rMS-RPBEl gives TiFeIrAl in F-43m, #216 a formation energy of -0.86 eV per atom.
r2SCAN+SOC gives ordered LaAuAl0.5In0.5Ga2 in Pmm2, #25 (superlattice with 1/1 periodicity) (remark: doubtful: it includes the strain energy of another functional's geometry) a formation energy of -0.73 eV per atom.
DFT (r2SCAN) gives WC-type MoN in P-6m2 a volume of 10.1 Å³ per atom. In experiments on MoN (P63mc), the volume is 10.01 Å³/atom (diffraction).
hybrid DFT (HSE06) gives Gd2BiO2 in I4/mmm, #139 a density of states within about 0.4 eV of the Fermi level of 0.113 states/eV per atom, a spin polarisation near the Fermi level of -1.00 % and a largest spin moment on one atom of 6.932 μB.
hybrid DFT (HSE06) predicts that MnFeAl4 in P4/mmm, #123 has a magnetic moment of 0.17 μB per atom.
PBEsol+SOC predicts that UBiTe in P4/nmm, #129 has a calculated band gap of 0.00 eV.
sX-LDA predicts that body-centered cubic Ag has a calculated band gap of 0.00 eV. Experiment gives Ag (Fm-3m) a band gap of 0 eV (a metal, no gap).
DFT-PBEsol predicts that hcp Ni has a volume of 10.4 Å³ per atom. Measurements on Ni (Fm-3m) find a volume of 10.94 Å³/atom (diffraction).
DFT (r2SCAN) gives Au4CuIn in Cmmm a formation energy of -0.07 eV per atom.
MS0 gives Ga2VPO8 in P-4, #81 (superlattice with 2/2 periodicity) (remark: doubtful: it includes the strain energy of another functional's geometry) a formation energy of -2.26 eV per atom.
DFT-PBEsol gives Sc2Hf4AsP in Amm2 (1 + 1 superlattice) a calculated band gap of 0.00 eV.
PET-MAD-S 1.6 (machine-learned potential) predicts that ReSSe in F-43m, #216 has a formation energy of -0.62 eV per atom.
TPSS gives NbMoN in P4/nmm, #129 a density of states within about 0.4 eV of the Fermi level of 0.315 states/eV per atom.
PET-OMat-S (machine-learned potential) predicts that TiCuAu in P6/mmm, #191 (superlattice with 2/2 periodicity) has a volume of 15.5 Å³ per atom.
DFT (r2SCAN) predicts that Cs3Cu2I in P4/mmm, #123 has a volume of 43.6 Å³ per atom.
r2SCAN+D3(BJ) predicts that a sheet of InSb2Se (two layers, parallel, Sb over Sb) has a lattice constant a of 4.078 Å, a mean distance to the nearest neighbour of 2.786 Å, a height between the outermost atoms of 13.06 Å and a spacing of the two layers' centres of 7.831 Å.